First-principles data

When BiSbSe₂I₂ in Pmc2₁ is calculated with PET-OMAD-S+D3(BJ) (machine-learned potential), the volume is 28.6 Å³ per atom.
When the cadmium mercury telluride CdHgTe₂ in Cm is calculated with Stillinger-Weber (force field), the volume is 33.8 Å³ per atom.
We ran DFT-LDA on SnSb₂Te₄ in R3̄m and found that its volume is 30.7 Å³ per atom. As measured, SnSb2Te4 (R-3m) has a volume of 31.94 Å³/atom (diffraction).
We ran PET-MAD-S 1.6 (machine-learned potential) on SnSiO₄ in Pmn2₁ and found that its volume is 9.9 Å³ per atom.
We ran SevenNet-l3i5 (machine-learned potential) on the tantalum niobium oxide TaNb₃O₁₀ in Cm and found that its volume is 14.4 Å³ per atom.
We ran r2SCAN+rVV10 on C in R3̄m and found that its volume is 9.0 Å³ per atom. As measured, C (Fd-3m) has a volume of 5.67 Å³/atom (313 K, diffraction).
When BeZnSeTe in P3m1 is calculated with MACE-MPA-0 (machine-learned potential), the volume is 23.3 Å³ per atom.
We ran MEAM (force field) on L12 Pt3Ni in Pm-3m (remark: not the ground state) and found that its volume is 14.1 Å³ per atom.
When the cadmium zirconium oxide CdZrO₃ in R32 is calculated with DFT (PBEsol), the volume is 13.2 Å³ per atom.
When the tantalum titanium oxide TaTiO₄ in Cmmm is calculated with DFT (PBE), the volume is 11.4 Å³ per atom.
We ran DFT-LDA on SnMoS4 in Cm and found that its volume is 18.9 Å³ per atom.
When the magnesium copper zinc oxide MgCuZnO₃ in P3m1 is calculated with DFT (PBEsol), the volume is 11.6 Å³ per atom.
We ran PET-OMat-S (machine-learned potential) on Ag3Au in P-3m1 and found that its volume is 17.8 Å³ per atom.
When the tungsten iridium oxide WIrO₄ in P2₁/c is calculated with PET-OMat-S (machine-learned potential), the volume is 11.6 Å³ per atom.
We ran PBE+D3(BJ) on Fe₂PBr in P4mm and found that its volume is 17.5 Å³ per atom.
We ran PBE+D3(BJ) on HfTiN₂Cl₂ in P2₁/m and found that its volume is 17.9 Å³ per atom.